{"compound": "CuGaGeS4", "space_group": "I-4", "method": "r²SCAN", "heat of formation [eV/atom]": -0.58}
{"compound": "LiMnFeO4", "space_group": "Imma", "method": "r²SCAN+U", "heat of formation [eV/atom]": -1.94}
{"compound": "ilmenite-type zinc metasilicate", "method": "r²SCAN", "heat of formation [eV/atom]": -2.38, "experiment": "ZnSiO3 (phase not stated): formation enthalpy -1260 kJ/mol, or -2.612 eV/atom (298 K)"}
{"compound": "BaNiSn3", "space_group": "I4mm", "method": "PBEsol", "heat of formation [eV/atom]": -0.53}
{"compound": "Sc3CO2", "space_group": "Immm", "method": "r²SCAN", "heat of formation [eV/atom]": -2.56}
{"compound": "CaB2C2", "space_group": "I4/mcm", "method": "r²SCAN", "heat of formation [eV/atom]": -0.43}
{"compound": "double perovskite Ba2ScSbO6", "method": "r²SCAN", "heat of formation [eV/atom]": -2.95}
{"compound": "MgGa2SnN4", "space_group": "I-42m", "method": "r²SCAN", "heat of formation [eV/atom]": -0.53}
{"compound": "Ca2GaPS5", "space_group": "Pnma", "system": "treated as non-magnetic", "method": "r²SCAN+rVV10", "heat of formation [eV/atom]": -1.30}
{"compound": "Zr3N", "space_group": "P6322", "method": "r²SCAN", "heat of formation [eV/atom]": -1.04}
{"compound": "PrEuTe2", "space_group": "R-3m", "method": "r²SCAN+rVV10", "heat of formation [eV/atom]": -1.83}
{"compound": "Fe3Al2", "space_group": "R-3m", "method": "r²SCAN", "heat of formation [eV/atom]": -0.10}
{"compound": "La3Ni2Ge2", "space_group": "Immm", "method": "r²SCAN", "heat of formation [eV/atom]": -0.69}
{"compound": "Bi2OSe2", "space_group": "P4/nmm", "method": "r²SCAN+rVV10", "heat of formation [eV/atom]": -0.74}
{"compound": "Sr3LaAu4", "space_group": "Im-3m", "method": "r²SCAN", "heat of formation [eV/atom]": -0.79}
{"compound": "Ag3AsSe4", "space_group": "Pmn21", "method": "r²SCAN+rVV10", "heat of formation [eV/atom]": -0.09}
{"compound": "Ti3Sb", "space_group": "I4/mcm", "method": "r²SCAN", "heat of formation [eV/atom]": -0.37}
{"compound": "Ba2ZnSi2O7", "space_group": "C2/c", "method": "r²SCAN", "heat of formation [eV/atom]": -3.00}
{"compound": "NbGaGe", "space_group": "Fdd2", "method": "r²SCAN", "heat of formation [eV/atom]": -0.34}
{"compound": "BaBe2Si2O7", "space_group": "Pmn21", "method": "r²SCAN", "heat of formation [eV/atom]": -3.16}
{"compound": "NbNiB2", "space_group": "Pnma", "method": "r²SCAN", "heat of formation [eV/atom]": -0.68}
{"compound": "Bi2Sn3Se6", "space_group": "C2/m", "system": "treated as non-magnetic", "method": "optB86b-vdW", "heat of formation [eV/atom]": -0.41}
{"compound": "V3WIr4", "space_group": "Cmmm", "method": "r²SCAN", "heat of formation [eV/atom]": -0.49}
{"compound": "Ag3AsSe3", "space_group": "R3c", "method": "r²SCAN", "heat of formation [eV/atom]": -0.14, "experiment": "formation enthalpy -0.151 eV per atom (at 298 K, by electromotive force measurements)"}